First-principles data

At the DFT (PBEsol) level, Hf1 Mo3 N6 Ti2 [P3m1] shows a cell volume per atom of 10.0 A^3/atom. At the DFT (PBEsol) level, Cu1 O1 P1 Th1 [P4/nmm] (-1% (110) biaxial strain) shows a cell volume per atom of 15.1 A^3/atom. At the DFT (r2SCAN) level, Al4N3P [Cm] shows a cell volume per atom of 12.6 A^3/atom. In the lab, U2N2Te (I4/mmm) shows a volume of 19.80 Å³/atom (diffraction). According to AM05, U2N2Te [P-3m1] has a cell volume per atom of 18.2 A^3/atom. According to DFT (PBEsol), Bi2 Cl1 S4 Y1 [C2/m] (under an applied pressure of 1.5 GPa) has a cell volume per atom of 22.9 A^3/atom. At the r2SCAN+D3(BJ) level, Mo2 S4 Te2 V1 [P3m1] shows a cell volume per atom of 20.6 A^3/atom. According to DFT (PBEsol), Ag1 Ca2 S4 Sb1 [Cmmm] has a cell volume per atom of 21.5 A^3/atom. According to hybrid DFT (HSE06), ordered Hf0.5Zr0.5WCN [C2/m] has a cell volume per atom of 11.2 A^3/atom. At the DFT (PBEsol) level, B1 Cu1 Ti1 [R-3m] shows a cell volume per atom of 11.4 A^3/atom. At the HSEsol level, Al4 Au1 Cu1 Hf6 [I4/mmm] shows a cell volume per atom of 18.1 A^3/atom. According to TM, Ag3 In2 [P-3m1] has a cell volume per atom of 20.5 A^3/atom. According to DFT (r2SCAN), Al1 Ba1 Cu1 Se1 Te2 [Cmc21] has a cell volume per atom of 27.9 A^3/atom.